Computed values

[r2SCAN] perovskite-type YRh3B [Pm-3m]: cell volume per atom = 15 Å³ per atom [experiment: volume 14.44 Å³/atom (diffraction)]
[r2SCAN] Lu4Hf3O12 [R3]: cell volume per atom = 12 Å³ per atom